Calculated properties

At the MACE-MPA-0 (machine-learned potential) level, HgIn2PbI3Cl in P1 (Cm order with 37% unlike pairs) shows a volume of 41 Å³ per atom.
At the rev-vdW-DF2 level, Pt5S8Se2 in P-3m1 (at 1.5 GPa) shows a volume of 18 Å³ per atom.
According to PET-MAD-S 1.6 (machine-learned potential), TaNbW6 in P4/mmm (biaxial ε∥ = +3%, (001) plane) has a volume of 17 Å³ per atom.
According to PBEsol, Y2Si2Se7 in C2/m has a transverse speed of sound in a polycrystal of 1.979 km/s and an elastic Debye temperature of 218.8 K.
At the PBEsol level, LaRuGeSi in P21/m shows a density of states within about 0.2 eV of the Fermi level of 0.403 states/eV per atom, a shear modulus (Hill average) of 60.14 GPa, a Young's modulus (Hill average) of 154.9 GPa, a Poisson's ratio (Hill average) of 0.288, a longitudinal speed of sound in a polycrystal of 5.245 km/s and a transverse speed of sound in a polycrystal of 2.861 km/s.
According to r2SCAN, Ga4Al2As3Sb3 in P3m1 (biaxial ε∥ = -1.5%, (0001) plane) has an energy relative to the unstrained cell of 5.355 meV/atom and a mean in-plane stress, positive in tension of -2.211 GPa.
At the r2SCAN level, phi-AgIn2 in I4/mcm ([001] axis strained uniaxially by +0.75%) (remark: doubtful: the k-mesh, or the interpolation on it, may be too coarse) shows a lattice constant a of 6.839 Å, a lattice constant c of 5.778 Å and a shortest distance from Ag to its first shell of neighbours of 2.889 Å. As measured, unstrained AgIn2 (CuAl2 type, I4/mcm) has a = 6.883, c = 5.615 Å.
At the PBEsol level, ScAgO2 in P63/mmc shows a hole mass (harmonic mean over directions) of 1.470 m_e, a shear modulus (Hill average) of 40.18 GPa, a Young's modulus (Hill average) of 109.8 GPa, an elastic constant C11 of 210.7 GPa and an elastic constant C12 of 69.36 GPa.
According to PBEsol, PbSnMgTe3 in Imm2 (+3% biaxial strain in the (100) plane) has an energy relative to the unstrained cell of 13.79 meV/atom and a mean in-plane stress, positive in tension of 2.331 GPa.
According to r2SCAN, RbLiH2Br2Cl2 in C2 ([010] axis strained uniaxially by -1.2%) has a mean electron effective mass of 0.44 electron masses.
At the r2SCAN level, RuAl2 in Cmcm shows a density of states within about 0.2 eV of the Fermi level of 0.327 states/eV per atom, a shear modulus (Hill average) of 101.1 GPa, a Young's modulus (Hill average) of 255.4 GPa, an energy relative to the Fddd structure of 84.80 meV/atom, a Poisson's ratio (Hill average) of 0.263 and a longitudinal speed of sound in a polycrystal of 7.101 km/s.
According to r2SCAN, Nb2MoO8 in Cmm2 (at 7.5 GPa) has a longest distance from Mo to its first shell of neighbours of 1.883 Å and a change in volume of -4.160 %.
At the PBEsol level, Li2AgTaSeS3 in Cc shows a density of 3.797 g/cm³, a mean distance to the nearest neighbour of 2.312 Å, a lattice constant a of 12.06 Å, a lattice constant b of 11.20 Å, a lattice constant c of 6.318 Å and a β of the conventional cell of 101.7 °.
According to PBEsol, CsInVCl6 in P312 (parallel spins) has a largest spin moment on one atom of 2.458 μB.
At the MACE-MPA-0 (machine-learned potential) level, BaIr2Cd5 in Immm shows a shear modulus (Hill average) of 22.46 GPa, a Young's modulus (Hill average) of 57.93 GPa, a Poisson's ratio (Hill average) of 0.290, a longitudinal speed of sound in a polycrystal of 2.883 km/s, a transverse speed of sound in a polycrystal of 1.569 km/s and an elastic Debye temperature of 179.0 K.
At the PBEsol level, ZrRh6Ga in P4/mmm shows a formation energy of -0.5 eV per atom.
At the PET-OMat-S (machine-learned potential) level, WCrCo in Imma shows a bulk modulus of 257 GPa.
According to LDA, C14H10N4S4 in C2/m has a density of states within about 0.4 eV of the Fermi level of 0.174 states/eV per atom.
According to HSE06, Mg2SnSiAs4 in I-4 (-1% biaxial strain in the (100) plane) has a calculated smallest direct gap of 1.953 eV, a median energy of the optical transitions of 4.809 eV, an energy relative to the unstrained cell of 1.363 meV/atom and a mean in-plane stress, positive in tension of -0.858 GPa.
According to GAM, Ca3SiO in Imma (-3% biaxial strain in the (010) plane) has a volume of 20 Å³ per atom. Experiment gives unstrained Ca3SiO (Pnma) a volume of 20.98 Å³/atom (diffraction).
At the MACE-MPA-0 (machine-learned potential) level, face-centered cubic Ru (biaxial ε∥ = -0.5%, (111) plane) shows an energy relative to the unstrained cell of 1.717 meV/atom and a mean in-plane stress, positive in tension of -3.965 GPa.
At the HSE06 level, Rb2KAu3Bi2 in R-3m (+4.5% shear strain between [0001] and [11-20]) shows a mean electron effective mass of 0.38 electron masses.
At the r2SCAN level, Y4CuAuZn2 in Pmm2 shows a density of states within about 0.2 eV of the Fermi level of 0.633 states/eV per atom.
At the PBEsol level, Co in P4132 (-3% biaxial strain in the (110) plane) shows a density of 9.529 g/cm³, a mean distance to the nearest neighbour of 2.290 Å, a shortest distance from Co to its first shell of neighbours of 2.208 Å, a longest distance from Co to its first shell of neighbours of 2.633 Å and a strain normal to the (110) plane of 2.965 %. Measurements on unstrained Co (α, hcp, P63/mmc) find a density of 8.9 g/cm³ (293 K).